Computed values

formula, space group, case, expt., theory, remark, result
BaNi3Ag2, #191, on the lattice of BaPt3Ag2, -, MACE-MPA-0 (machine-learned potential), without LO-TO splitting, highest-frequency Γ mode without LO–TO splitting 150 cm-1
CaNi4O8, #166, "-1.5% uniaxial strain along [0001], other dimensions held", -, PBEsol+DMFT, -, largest lasting magnetic moment of any d shell in the paramagnetic regime 1.766 Bohr magnetons; largest instantaneous d-shell magnetic moment 1.835 Bohr magnetons
LaAuGa6, #123, -, -, PBEsol, -, bulk elastic modulus 84 GPa
Sc4Au3In, #166, -2% biaxial strain in the (10-10) plane, -, r²SCAN, -, computed bandgap energy 0.00 eV
CuGa2AsS2, #119, -, -, HISS, -, computed smallest direct gap 1.630 eV
W2Ti, Cmmm, -, -, PBEsol, -, room-temperature resistivity 14.2 μΩ-cm
MgZnO2, P4/nmm, -2% biaxial strain in the (001) plane, "MgZnO2 (alloy, P63mc): band gap 4.5 eV (film)", DD-RSH-CAM, -, computed smallest direct gap 6.161 eV
PtZn2In, #119, -, -, AM05, -, V/N 15.6 Å³ per atom
ordered NaInTe0.5Se1.5, #5, -, -, MACE-MPA-0 (machine-learned potential), -, lowest ω_opt(Γ) (< 0 if imaginary) 42.66 cm-1
CuAu-ordered InGaP2, P-4m2, -0.5% uniaxial strain along [001], -, MACE-MPA-0 (machine-learned potential), -, elastic strain energy 0.127 meV atom⁻¹; uniaxial tensile stress (negative in compression) -0.344 GPa
Cu2Ni, Cmcm, on the lattice of Cu2Al, -, PBEsol, -, room-temperature resistivity 4.0 μΩ-cm
In3AlGa2P6, #12, -, -, HSE06, -, average DOS within approximately ±0.4 eV of the Fermi level 0.399 states/eV per atom; ω_max(Γ) of the simulation cell 282.5 cm-1
SrMg2AsP, #156, 3 + 3 superlattice, -, r²SCAN, -, average κL at room temperature 6.004 W/m-K; basal-plane (⊥ c) lattice thermal conductivity at room temperature 6.950 W/m-K; κL along the c axis at room temperature 4.112 W/m-K; Tr(κL)/3 at room temperature with zero isotopic mass variance 6.081 W/m-K
TiCoAgCu, #216, -, -, LDA, -, computed bandgap energy 0.00 eV
As2Te5, C2/m, -, -, HSE06+D3(BJ), -, average DOS within approximately ±0.2 eV of the Fermi level 0.038 states/eV per atom
Al5As4Sb, I-4m2, -, -, r²SCAN, -, lowest ω_opt(Γ) (< 0 if imaginary) 64.79 cm-1; average κL at room temperature 47.92 W/m-K; basal-plane (⊥ c) lattice thermal conductivity at room temperature 57.08 W/m-K; Tr(κL)/3 at room temperature with zero isotopic mass variance 48.45 W/m-K
beta-cristobalite silicon(IV) oxide, #122, -, -, N12, -, lowest ω_opt(Γ) (< 0 if imaginary) 73.04 cm-1
Ba2ZrSnO6, #123, -, "BaZr0.5Sn0.5O3 (alloy, Pm-3m): band gap 4.2 eV (UV-vis diffuse reflectance at room temperature)", r²SCAN, -, computed bandgap energy 3.01 eV
Cu2CrAlO4, #12, -, -, r²SCAN, -, net spin moment 0.00 μB/atom
K2PbI4, #12, -, -, r2SCAN+SOC, doubtful, hole effective mass mh* harmonically averaged over directions 0.974 m_e
thallous hexafluorophosphate, #166, +0.8% biaxial strain in the (0001) plane, "unstrained TlPF6 (cubic, Fm-3m): density 4.6 g/cm³", r²SCAN, -, unit-cell edge length c 7.377 Å; ρ_calc 4.866 g/cm3; ⟨dNN⟩ 1.794 Å; strain along the (0001) plane normal -0.375 %
NaKCl2, R-3m, -, -, HSE06, -, computed smallest direct gap 6.370 eV
zinc tin diphosphide, #115, -, "ZnSnP2 (I-42d): band gap 1.66 eV (298 K, direct)", r²SCAN, -, computed bandgap energy 0.87 eV
GaAl4As3N2, #160, -, -, PBEsol, -, V/N 17.6 Å³ per atom